According to r²SCAN+D3(BJ), Li (Im-3m) has an elastic constant C44 of 11.12 GPa and a Poisson's ratio (Hill average) of 0.360. As measured, it has a C44 of 8.78 GPa (bcc, single crystal, 298 K) and a Poisson's ratio of 0.36 (bcc). At the DFT-HSE06 level, SrPbO₃ (I4/mcm) shows a calculated smallest direct gap of 0.861 eV and a hole mass (harmonic mean over directions) of 0.535 m_e. As measured, SrPbO3 (Pnma) has a band gap of 1.76 eV (optical). According to DFT-PBEsol, γ-MgH₂ (Pbcn) (+1.6% uniaxial strain along [010], other dimensions held) has an electron effective mass of 0.51 m_e. At the GAM level, L12 Mn3Ge (Pm-3m) shows a volume of 15 Å³/atom.